DFT results

At the r²SCAN+rVV10 level, LaMgSnBr (P-3m1) shows a calculated monolayer Eg,dir − Eg of 0.37 eV, a depth of the highest occupied state below the vacuum level in an isolated layer of 4.31 eV, a vacuum-level shift from one side of a freestanding layer to the other of 0.00 eV, a calculated band gap increase from bulk to freestanding monolayer of 0.14 eV and an isolated-layer net areal moment density m/A of 0 μB per nm². According to r²SCAN+U, BaNiO2 (Cmcm) has a calculated density of 6.03 g/cm^3 and a signed distance to the hull of all other phases (positive above) of 22 meV/atom. At the r²SCANh level, chalcopyrite-type NaPN2 shows a calculated E_gap of 6.10 eV. At the r2SCAN level, MgBe4O5 (Cmc21) shows a volume of 7.7 A^3/atom. At the r²SCAN+rVV10 level, Ra3(O2)F4 (P21/c) shows a formation enthalpy of -3.39 eV/atom. According to PBE, rock-salt BaTe (Fm-3m) has a magnetic moment per atom of 0.00 μB/atom. At the PBEsol level, Heusler Fe2VAl shows a formation enthalpy of -0.45 eV/atom. According to r²SCAN+D4, TeSe2 (P-3m1) has a formation enthalpy of 0.01 eV/atom. At the r²SCAN+D4 level, GeAsTe (R3m) shows a formation enthalpy of 0.00 eV/atom. When NbOCl3 (P-421m) is measured, the volume is 23.43 Å³/atom (diffraction). At the r²SCAN+rVV10 level, NbOCl3 (P-421m) shows a volume of 22.8 A^3/atom. At the r²SCAN+U level, CsFeO3 (P-1) shows a largest atom-resolved magnetic moment of 3.98 μB, a volume magnetization μ0M of 0.34 T and an energy gain of the FM state over the most stable alternative spin configuration of -24 meV per magnetic atom. At the HSEsol level, CsLuSiS4 (P21) shows a magnetic moment per atom of 0.00 μB/atom.